1. KMgAlF6 [Imma]: r2SCAN, of the electrons alone, at long wavelengths refraction index 1.358, optical birefringence 0.005
2. KNaB2O4 [R3]: r2SCAN, of the electrons alone, at long wavelengths refraction index 1.531, optical birefringence 0.103
3. fluorite CaF₂: r2SCAN, of the electrons alone, at long wavelengths refraction index 1.480, optical birefringence 0.000; vs measured: refractive index = 1.43 (fluorite, at 1000 nm); CaF2 (Fm-3m): size of the birefringence = 0.0025 (evaporated film, from columnar microstructure, optic axis normal to film)
4. trigonal CsLuMo₂O₈ [P3̄m1]: r2SCAN, of the electrons alone, at long wavelengths refraction index 1.684, optical birefringence 0.060
5. Rb3LuGe3O9 [Pna21]: r2SCAN, of the electrons alone, at long wavelengths refraction index 1.639, optical birefringence 0.002
6. trirutile-type MgTa₂O₆: r2SCAN, of the electrons alone, at long wavelengths refraction index 2.165, optical birefringence 0.098; vs measured: refractive index = 2.18 (along c, direct focusing in a polarizing microscope)
7. orthorhombic NaTaO₃ [Pnma]: r2SCAN, of the electrons alone, at long wavelengths refraction index 2.179, optical birefringence 0.015
8. hexagonal KBH₄ [P6₃mc]: r2SCAN, of the electrons alone, at long wavelengths refraction index 1.437, optical birefringence 0.003; vs measured: KBH4 (Fm-3m): refractive index = 1.494
9. monoclinic Na₃Ga₃S₄ [C2/m]: r2SCAN, of the electrons alone, at long wavelengths refraction index 2.377, optical birefringence 0.501
10. orthorhombic Na₃PO₄ [Pnma]: r2SCAN, of the electrons alone, at long wavelengths refraction index 1.497, optical birefringence 0.008; vs measured: Na3PO4 (P-421c): refractive index = 1.493 (at 589 nm, least principal value)
11. rhombohedral KAgCl₂ [R3̄m]: r2SCAN, of the electrons alone refraction index 1.746, optical birefringence 0.079
12. trigonal LiBeSi₂P [P3m1]: r2SCAN, of the electrons alone refraction index 3.416, optical birefringence 0.245
13. rhombohedral KNaMg₂F₆ [R3]: r2SCAN, of the electrons alone, at long wavelengths refraction index 1.399, optical birefringence 0.001
14. Ba2HfTiO6 [Fm-3m]: r2SCAN, of the electrons alone, at long wavelengths refraction index 2.245, optical birefringence 0.000
15. defect chalcopyrite ZnAl₂Se₄: r2SCAN, of the electrons alone refraction index 2.376, optical birefringence 0.005
16. PbIF [P4/nmm]: HSE06+D3, of the electrons alone, at long wavelengths refraction index 2.359, optical birefringence 0.356